DFT results

PBEsol gives a $\mathrm{Mg_{Ge}}^{0}$ center in Mg$_{2}$GeSiO$_{6}$ (#146) (periodic cell with 40 atoms) a computed max. energy gap near E$_{F}$ of 4.279 eV and a computed gap between the highest occupied and lowest unoccupied levels of 0.000 eV. HSE06 gives CaHgOS (#186) (with +1.6% equibiaxial strain parallel to (0001) in the ordered crystal's frame) a computed max. energy gap near E$_{F}$ of 1.754 eV and a computed gap between the highest occupied and lowest unoccupied levels of 1.754 eV. r²SCAN predicts that Sn3SiSSe7 (P1) has a formation energy from the elements of -0.4 eV per atom. PBE predicts that PtBi$_{2}$ (#139) has a C$_{13}$ of 35.66 GPa, a C$_{33}$ of 59.51 GPa, a C$_{44}$ of 13.09 GPa, a Poisson's ratio (Hill) of 0.378, a longitudinal sound velocity v$_{l}$ (polycrystalline) of 2.321 km/s and a transverse sound velocity v$_{t}$ of the polycrystalline aggregate of 1.028 km/s. PBEsol gives the (110) surface of Au (Im-3m) (9.2 Å film) (remark: doubtful) a density of states within about 0.2 eV of the Fermi energy of 0.312 states/eV per atom. RPBE gives a $\mathrm{V_{O}}^{0}$ center (next to 1 Ge) in Hf$_{2}$GeSiO$_{8}$ (#82) (24-atom supercell, elemental reference states) (remark: doubtful: it includes the strain energy of another functional's geometry) an E$_{f}$ of 3.1 eV. HSE06@PBE gives the (1 1 0) surface of SnSiGe$_{2}$ (#122) (8.4 Å thick hydrogen-passivated film) a computed E$_{g}$ of 1.7 eV. PBEsol gives the (1 1 1) surface of Cs$_{2}$ZrI$_{6}$ (#225) (d$_{slab}$ = 20.0 Å) a CBM depth below vacuum of 3.8 eV. PBEsol predicts that the (11-20) surface of LiAlS2 (R3m) (7.5 Å film) has a CBM depth below vacuum of 3.6 eV. PBEsol gives the (1 1 0) surface of TiNbCN (#123) (d$_{slab}$ = 6.6 Å) (remark: doubtful: it includes the strain energy of another functional's geometry) a surface energy of 1.6 J m⁻². LDA predicts that a freestanding sheet of SnGeS$_{2}$ (#26) (1 monolayer) (remark: doubtful) has a hole eff. mass (directional harmonic avg.) of 0.806 m0. r²SCAN gives the (0 0 1) surface of B20 PtAl (#198) (d$_{slab}$ = 7.3 Å) a density of states within about 0.2 eV of the Fermi energy of 0.320 states/eV per atom. r2SCAN+rVV10 gives a freestanding sheet of Hf$_{2}$SSe$_{2}$Te (#6) (4 monolayers) a cleavage energy of 0.3 J m⁻². PBEsol predicts that a $\mathrm{V_{Ge}}^{0}$ center in SnSi$_{3}$Ge$_{4}$ (#215) (32-atom supercell, elemental reference states) has an E$_{f}$ of 2.1 eV. SevenNet-l3i5 (machine-learned potential) gives a $\mathrm{Ti_{Sr}}^{0}$ center (20-fold site) in NaSr$_{2}$LaTi$_{4}$O$_{12}$ (#111) (40-atom supercell, elemental reference states) an E$_{f}$ of 3.0 eV. PBE predicts that the (0 1 0) surface of Ga$_{2}$AlAs$_{3}$ (#44) (d$_{slab}$ = 12.2 Å) has an avg. NN distance r$_{NN}$ of 2.470 angstrom, an extent of the slab's atomic coordinates along the surface normal of 10.62 angstrom and a shortest nearest-neighbor distance of 2.456 angstrom. r2SCAN+D3(BJ) gives a $\mathrm{B_{i}}^{0}$ center in Nb$_{2}$SSe$_{3}$ (#156) (periodic cell with 24 atoms) (remark: doubtful) a density of states within about 0.4 eV of the Fermi energy of 0.437 states/eV per atom. GW (G0W0 from PBE) gives TiSi$_{2}$O$_{6}$ (#5) a computed E$_{g}$ of 7.2 eV. PBEsol predicts that a $\mathrm{N_{i}}^{0}$ center in NaAg$_{2}$ (#227) (24-atom supercell, Na-rich conditions) has an E$_{f}$ of 2.6 eV. r²SCAN predicts that C substituting for N (site 6 of 6) in Sc3YAl2N6 (Cm) (8.33% C) has a lattice constant a of 11.86 angstrom, a b lattice parameter of 3.499 angstrom, a lattice parameter c of 7.849 angstrom, a mean dopant-site bond length (CN = 5) of 2.321 angstrom and a relative change in volume per atom of 1.631 %. MACE-MPA-0 (machine-learned potential) predicts that a $\mathrm{Al_{As}}^{0}$ center (site 1 of 6) in In$_{5}$AlAs$_{6}$ (#1) (24-atom supercell, elemental reference states) has an E$_{f}$ of 1.5 eV. PBE predicts that the (1 1 0) surface of ZnTe (d$_{slab}$ = 10.7 Å) has an ionization potential of 5.1 eV. In the lab, it shows an ionisation energy of 5.76 eV ((110) face). GFN1-xTB (tight binding) gives a $\mathrm{V_{Se}}^{0}$ center (next to 3 Mo) in TiMoS$_{2}$Se$_{2}$ (#156) (periodic cell with 24 atoms) a density of states within about 0.4 eV of the Fermi energy of 0.634 states/eV per atom. r²SCAN gives CaLaSn (#194) a computed E$_{g}$ of 0.0 eV. HSE06@PBE predicts that a freestanding sheet of Li$_{4}$OI$_{2}$ (#139) (3 monolayers) has a CBM depth below vacuum of 1.3 eV. PBEsol gives the (1 0 0) surface of BaTa$_{2}$O$_{6}$ (#55) (d$_{slab}$ = 6.1 Å) a computed E$_{g}$ of 2.8 eV. Experimentally, bulk BaTa2O6 (orthorhombic) has a band gap of 4.1 eV. PET-OMAD-S (machine-learned potential) gives a freestanding sheet of SnZnSe$_{2}$ (#160) (1 monolayer) (remark: doubtful: it includes the strain energy of another functional's geometry) a formation energy from the elements of -0.4 eV per atom. r2SCAN+rVV10 predicts that a $\mathrm{B_{C}}$ center in HfZrC$_{2}$ (#166) (on 1 of 32 sublattice sites) (remark: doubtful: the k-mesh, or the interpolation on it, may be too coarse) has a density of states within about 0.4 eV of the Fermi energy of 0.110 states/eV per atom. PET-MAD-S 1.6 (machine-learned potential) predicts that a $\mathrm{Al_{Si}}^{0}$ center in SrAl$_{2}$Si$_{2}$ (#164) (30-atom supercell, elemental reference states) has an E$_{f}$ of 1.2 eV. PBEsol predicts that the (0 1 0) surface of Bi$_{2}$Sb$_{2}$STe$_{5}$ (#8) (d$_{slab}$ = 6.4 Å) has a surface energy of 0.4 J m⁻². r2SCAN+D3(BJ)-ATM predicts that the (0 1 0) surface of Y$_{2}$ScInN$_{4}$ (#12) (d$_{slab}$ = 8.4 Å) has a computed E$_{g}$ of 0.6 eV. r²SCAN predicts that a $\mathrm{Te_{I}}$ center in a sheet of ZrPI (11.1% Te doping) (remark: doubtful) has a work function Φ of 6.6 eV.